DFT results

## wurtzite ZnTe, (11-20) surface plane, t_film = 8.6 Å
HSE06@PBE results
calculated E_gap: 2.98 eV
measured: ZnTe (P63mc): optical gap = 3.13 eV (nanostructure, 1.5 nm, (11-20) face, UV-Vis absorption)

## rhombohedral Si3C (space group R-3m, no. 166), point defect P_Si (next to 3 C), with 4.17% phosphorus
GFN1-xTB (tight binding) results
N(E) within ~0.4 eV of E_F: 0.180 states/eV per atom

## orthorhombic ScGdO3, (100) surface plane, t_film = 11.5 Å
DFT (PBE) results
ionization potential: 5.78 eV

## rhombohedral YCuOS (space group R3m, no. 160), (11-20) surface plane, t_film = 11.4 Å
DFT (PBEsol) results
CBM depth below vacuum: 2.49 eV

## hexagonal FeNi (space group P-6m2, no. 187), (11-20) surface plane, t_film = 4.9 Å
DFT (PBE) results
net spin moment: 1.80 Bohr magnetons per atom

## ZrAsBr (space group P3m1), sheet, 2 layers
PBE+D3(BJ) results
avg. NN distance r_NN: 2.687 Å
vertical distance between the top and bottom atoms: 9.528 Å
average layer-to-layer distance: 6.243 Å

## rhombohedral ordered Ga0.8Al0.2P (space group R3m, no. 160), (11-20) surface plane, t_film = 5.8 Å
HSE03 results
calculated E_gap: 0.84 eV

## trigonal W3NbS7Se (space group P3m1, no. 156), point defect Se_S^0 (site 2 of 7), 36-atom host supercell, chemical potentials taken from the elemental phases
PBE+D3(BJ) results
formation enthalpy: 0.52 eV

## Be2Br3Cl (space group Cm)
rev-vdW-DF2 results
mean atomic volume: 25.1 Å3/atom

## trigonal Cd2AsBr (space group P3m1, no. 156), (11-20) surface plane, t_film = 6.7 Å
DFT (PBEsol) results
CBM depth below vacuum: 4.20 eV

## orthorhombic ordered Sn0.5Ge0.25Si0.25 (space group Fmm2, no. 42)
PET-OMat-S (machine-learned potential) results
mean atomic volume: 23.3 Å3/atom

## Zr2CS MAX phase (space group P63/mmc), neutral C-on-S antisite, 32-atom cell
DFT-LDA results
N(E) within ~0.4 eV of E_F: 0.257 states/eV per atom